With r²SCAN, we obtain for monoclinic Ga2O3 an atomic volume of 11 Å3/atom. As measured, Ga2O3 (C2/m) has a volume of 10.44 Å³/atom (273 K, diffraction).
Calculations on CrNY2 (R-3m, no. 166) (+1.5% biaxial strain in the (0001) plane) with MS-B86bl yield an atomic volume of 21 Å3/atom.